Simulation summary

MACE-MPA-0 (machine-learned potential) gives cubic Y2O3 (Ia-3) a volume of 15.3 Å³ per atom. When it is measured, the volume is 14.87 Å³/atom (diffraction).
PET-OMAD-S (machine-learned potential) gives ZrSi5C3Ge3 (Pm) a volume of 15.3 Å³ per atom.
PET-MAD-S 1.6 (machine-learned potential) gives ZrTa2Mo3C6 (No. 10) (+0.8% isotropic strain within the (001) plane) a volume of 11.1 Å³ per atom.
MACE-MPA-0+D3(BJ) (machine-learned potential) predicts that cubic antiperovskite Ca3SnO has a volume of 22.2 Å³ per atom. Experimentally, it has a volume of 22.59 Å³/atom (diffraction).
DFT (PBE) predicts that TaNb2CN2 (No. 71) has a volume of 10.9 Å³ per atom.
SevenNet-0 (machine-learned potential) gives CaCu3Ti4O12 (No. 204) a volume of 10.4 Å³ per atom. Experiment gives CaCu3Ti4O12 (Im-3) a volume of 10.01 Å³/atom (diffraction).
DFT (PBEsol) gives Ca4PSbO (No. 63) (Amm2 atomic arrangement with 78% mixed pairs) a volume of 23.2 Å³ per atom.
DFT (PBE) gives LiPF6 (R-3) a volume of 11.9 Å³ per atom.
DFT (LDA) gives CdAs2O6 (P-31m) (-0.75% biaxial strain in the (0001) plane) a volume of 10.9 Å³ per atom. When unstrained CdAs2O6 (P-31m) is measured, the volume is 10.91 Å³/atom (293 K, diffraction).
PET-OMAD-S (machine-learned potential) predicts that SiO2 (P6222) (-2.4% biaxial strain in the (0001) plane) has a volume of 13.6 Å³ per atom. Experiment gives unstrained SiO2 (P6222) a volume of 13.23 Å³/atom (diffraction).
MACE-MPA-0 (machine-learned potential) predicts that Co3Ag2Cu (No. 156) (-1.6% isotropic strain within the (0001) plane) has a volume of 13.4 Å³ per atom.
rev-vdW-DF2 predicts that BeSiAs2 (No. 187) has a volume of 18.0 Å³ per atom.